Benchmark for CdI2-type FeI2

Lattice constant c. Calculations give 7.059 Å with r²SCANh, 7.575 Å with DFT (PBE), 6.693 Å with rVV10, 6.803 Å with r²SCAN+D4, 7.056 Å with r2SCAN meta-GGA, 6.7 Å with DFT (PBEsol), 5.987 Å with DFT-LDA, 7.54 Å with HSE06 hybrid DFT, 7.555 Å with PBE0, 6.602 Å with vdW-DF-cx, 6.651 Å with optB86b-vdW, 7.154 Å with BEEF-vdW, 6.979 Å with MS2 and 6.63 Å with rev-vdW-DF2. In the lab it is 6.74 Å (CdI2 type), 6.75 Å and 6.76 Å (CdI2 type (C6)).

Lattice constant a. Calculations give 3.837 Å with MS2, 4.129 Å with BEEF-vdW, 3.765 Å with DFT-LDA, 4.084 Å with r²SCAN0, 3.958 Å with optB86b-vdW, 4.001 Å with r²SCAN+rVV10, 3.902 Å with DFT (PBEsol), 4.039 Å with r²SCAN+D4, 4.043 Å with rVV10, 4.082 Å with PBE0, 4.021 Å with DFT (PBE), 4.069 Å with r2SCAN meta-GGA, 4.083 Å with HSE06 hybrid DFT and 4.072 Å with r²SCANh. In the lab it is 4.05 Å (CdI2 type (C6)).

Formation energy. Calculations give -0.402 eV/atom with PBE+U, -0.845 eV/atom with r²SCAN0, -0.579 eV/atom with r²SCANh, 0.042 eV/atom with DFT-LDA, -0.067 eV/atom with vdW-DF-cx, -0.135 eV/atom with BEEF-vdW, -0.643 eV/atom with HSE06 hybrid DFT, -0.594 eV/atom with HSEsol, -0.691 eV/atom with HSE06, corrected for spin-orbit coupling, -0.075 eV/atom with vdW-DF3-opt2, -0.653 eV/atom with PBE0, -0.325 eV/atom with r2SCAN meta-GGA, -0.039 eV/atom with DFT (PBEsol) and -0.095 eV/atom with DFT (PBE). Measurements give -113 kJ/mol, or -0.3904 eV/atom (formation enthalpy, 298 K) and -27 kcal/mol, or -0.39 eV/atom (formation enthalpy, 298 K).

Cohesive energy. Calculations give 2.72 eV/atom with r2SCAN meta-GGA, 2.92 eV/atom with r²SCAN+rVV10 and 2.61 eV/atom with DFT (PBE). In the lab it is 2.47 eV per atom (heats of formation).

Density. Calculations give 5.64 g/cm³ with rev-vdW-DF2, 5.44 g/cm³ with r²SCAN+rVV10, 4.85 g/cm³ with DFT (PBE), 5.31 g/cm³ with r²SCAN+U+rVV10 and 5.408 g/cm³ with rVV10. Experiment gives 5315 kg/m³, or 5.315 g/cm³ (hexagonal, 298 K).